DFT results

[LDA] tetragonal CaRhCoP2 (space group I-4m2, no. 119), +1.5% shear strain between [110] and [001]: computed energy band gap = 0.00 eV
[HSE06] MgTl2SiTe4 (space group I-42m), +1.5% uniaxial strain along [100]: lattice constant c = 7.009 Å, D_calc = 6.187 g/cm^3, average nearest-neighbour interatomic distance = 2.811 Å, d_min(Mg–first shell) = 2.817 Å, longest Mg bond length in the first coordination shell = 2.817 Å, mean transverse strain ε_trans = -0.395 %
[HSE06] rhombohedral Ti2CoAl3 (space group R-3m, no. 166), on the lattice of Ti2AgAl3: DOS within ~0.2 eV of EF = 0.578 states/eV per atom
[r2SCAN] cubic CdO2: D_calc = 6.331 g/cm^3, average nearest-neighbour interatomic distance = 1.770 Å, lattice constant a = 5.331 Å, average distance from the Cd site to its 6 nearest neighbors = 2.315 Å; vs observed: a = 5.313 Å (cubic)
[r2SCAN] alpha′-Ag3In (space group Pm-3m, no. 221), -1% uniaxial strain along [111] (remark: doubtful: the k-mesh, or the interpolation on it, may be too coarse): strain energy = -0.014 meV atom⁻¹, uniaxial stress σ (positive in tension) = -0.377 GPa
[HSE06] trigonal PbHgSe2 (space group P3m1, no. 156): computed lowest direct band-gap energy E_dir = 0.956 eV
[HSE06] hexagonal Zr6CuP2 (space group P-62m, no. 189): DOS within ~0.2 eV of EF = 0.673 states/eV per atom
[HSE06+D3] CClN (space group Pmmn), at 6 GPa (remark: without LO-TO splitting): maximum zone-center phonon frequency (no LO-TO splitting) = 2374 cm⁻¹; vs observed: CClN (Pmmn) at ambient pressure: highest zone-centre phonon 2210 cm⁻¹ (polycrystal, 78 K, Raman)